MoO3 (molybdenum trioxide), two-dimensional (2D) nanosheet, biaxially strained in plane by -1.2% by revTPSS → calculated band gap 1.84 eV
tetragonal AgRuNb2 (P4/mmm) by MACE-MPA-0 (machine-learned potential) (remark: without LO-TO splitting) → highest Γ-point phonon frequency 159 cm⁻¹
kesterite Cu2ZnSnSe4 (I-4), -1.2% biaxial strain in the (001) plane by GGA-PBEsol → ε⊥ (normal to the (001) plane) 1.544 %
beta-cobalt by GGA-PBEsol → stiffness matrix element C12 195.5 GPa, stiffness matrix element C44 167.9 GPa, largest on-site spin moment 1.706 μB; vs experiment: C12 = 160 GPa (298 K), C44 = 92 GPa (298 K); Co (cubic close-packed (fcc), nanocrystalline, Fm-3m): ordered moment = 1.8 μB (film, 21.6 nm, for Co, 300 K, SQUID magnetometry)
tetragonal PbBaF4 (P4/nmm) by r2SCAN+D3(BJ) → calculated minimum vertical band gap 4.628 eV
cubic AuYNa2I6 (Fm-3m) by GGA-PBE → calculated density 4.180 g/cc, average distance from each atom to its closest neighbor 3.250 Å, a 12.02 Å, mean distance d_avg of the 2 nearest atoms from the I site 3.005 Å
hexagonal ordered Mg0.5Zn0.5O (P-6m2), under biaxial strain of -1.5% in the (10-10) plane by GGA-PBEsol → cell volume per atom 11.1 Å³/atom
cubic ordered Sn0.125Si0.875 (P-43m), under biaxial strain of -1% in the (001) plane by GGA-PBE → strain energy 2.097 meV per atom, average in-plane stress (tensile positive) -1.499 GPa
PdPtGe (Pm), -0.8% biaxial strain in the (010) plane by GGA-PBE → a 6.688 Å, unit-cell parameter b 3.588 Å, cell parameter along the c axis 6.726 Å, calculated density 13.29 g/cc, average distance from each atom to its closest neighbor 2.531 Å, shortest Pt nearest-neighbour distance 2.472 Å
tetragonal cesium superoxide (I4/mmm), at 6 GPa by GGA-PBEsol → density of states N(E) averaged over approximately EF ± 0.2 eV 1.943 states/eV per atom, average Fermi velocity 1.215 10⁵ m/s
orthorhombic Ta5Zr2TiSi4 (Cmm2) by PET-MAD-S 1.6 (machine-learned potential) → cell volume per atom 16.7 Å³/atom
Ga3AlN4 (Cm), +2% biaxial strain in the (001) plane, other dimensions held by HSE06@PBE → calculated band gap 3.09 eV; vs experiment: Ga3AlN4 (alloy, P63mc): band gap = 3.95 eV (film, 106 nm, 300 K, spectroscopic ellipsometry)
Ge2ZrTiO6 (Fm-3m) by GGA-PBEsol → calculated density 5.077 g/cc, average distance from each atom to its closest neighbor 2.108 Å, a 7.925 Å, mean distance d_avg of the 12 nearest atoms from the Ge site 2.802 Å
rhombohedral Co7Mo3Nb2W (R3m), under biaxial strain of +1.5% in the (11-20) plane by r²SCAN → density of states N(E) averaged over approximately EF ± 0.4 eV 1.026 states/eV per atom, electron spin polarization in an energy window around EF -25.51 %, largest on-site spin moment 1.911 μB
InAlN2 (P3m1), at 4.5 GPa by r²SCAN → cell volume per atom 12.6 Å³/atom
anti-Ruddlesden-Popper Sr4Sb2O (I4/mmm) by GGA-PBE → calculated minimum vertical band gap 1.107 eV
monoclinic CoFeO2 (P2/m), under biaxial strain of -0.75% in the (100) plane by GGA-PBEsol → largest on-site spin moment 3.422 μB, strain energy 0.959 meV per atom, average in-plane stress (tensile positive) -2.083 GPa
ZrPd3Si3Ge (Pm) by r²SCAN (remark: doubtful: it includes the strain energy of another functional's geometry) → E_form -0.41 eV atom⁻¹
hexagonal molybdenum ditelluride by rVV10 → calculated band gap 0.61 eV; vs experiment: band gap = 1.0 eV (single crystal, resistivity versus temperature)
hexagonal Ag3Ca3AsP2 (P-62m), P-62m ordered phase, 44% dissimilar pairs by PET-OMat-S (machine-learned potential) → E_form -0.77 eV atom⁻¹
chalcopyrite CuGaSe2 (I-42d), +1% uniaxial strain along [110], other dimensions held by MACE-MPA-0 (machine-learned potential) (remark: without LO-TO splitting) → highest Γ-point phonon frequency 219 cm⁻¹; vs experiment: unstrained CuGaSe2 (I-42d): highest zone-centre phonon = 257 cm⁻¹ (polarised infrared reflectivity)
orthorhombic VAsO5 (vanadyl arsenate) (Pmn21), under biaxial strain of -2.25% in the (001) plane by DFT-LDA → calculated band gap 1.57 eV
PbS (lead sulfide), two-dimensional (2D) nanosheet by GGA-PBEsol → average distance from each atom to its closest neighbor 2.658 Å, thickness d from the bottommost to the topmost atom 2.810 Å, a 4.161 Å, mean distance d_avg of the 5 nearest atoms from the S site 2.889 Å
PtCoB2 (I-4m2) by DFT-LDA → cell volume per atom 9.0 Å³/atom